First-principles data

We ran DD-RSH-CAM on In4S2Te3Se (P1) (+1% biaxial strain in the (010) plane) and found that its computed bandgap energy is 2.17 eV. We ran DD-RSH-CAM on NaLiTa2S4 (P-3m1, no. 164) and found that its computed bandgap energy is 1.11 eV. We ran GW (G₀W₀@r²SCAN) on hexagonal GaTe (P63/mmc) and found that its computed bandgap energy is 1.33 eV. Experiment gives GaTe (P63/mmc) a smallest direct gap of 1.45 eV (film, optical transmission). When MgAg2GeSe4 (I-4, no. 82) (uniaxially strained by -0.8% along [100]) is calculated with HSE06, the computed bandgap energy is 1.60 eV. When CsSe (P-6m2) is calculated with PBEsol, the computed bandgap energy is 0.56 eV. When Cu2HgIn2SeS4 (Cm, no. 8) is calculated with HSE06, the computed bandgap energy is 0.74 eV. We ran HSE12 on HfZr3Ti2N6 (P-3m1) and found that its computed bandgap energy is 0.00 eV. We ran PBEsol on TbAgTe2 (P-421m) and found that its computed bandgap energy is 0.20 eV. We ran B3LYP on β-lead dioxide (P42/mnm, no. 136) (uniaxially strained by -1.5% along [100]) (remark: doubtful) and found that its computed bandgap energy is 0.16 eV. When unstrained PbO2 (β, P42/mnm) is measured, the optical gap is 1.7 eV. When Hf3VP4 (P3m1, no. 156) (lattice parameters set to Hf3TiP4 values) is calculated with HSE06, the computed bandgap energy is 0.00 eV. We ran HSE06 on Pt5GeSi3 (Amm2, no. 38) and found that its computed bandgap energy is 0.00 eV. When hexagonal La2O3 (P-3m1) (+3% uniaxial strain along [11-20]) is calculated with DD-RSH-CAM, the computed bandgap energy is 6.36 eV. When unstrained La2O3 (P-3m1) is measured, the band gap is 5.4 eV (single crystal, optical absorption edge).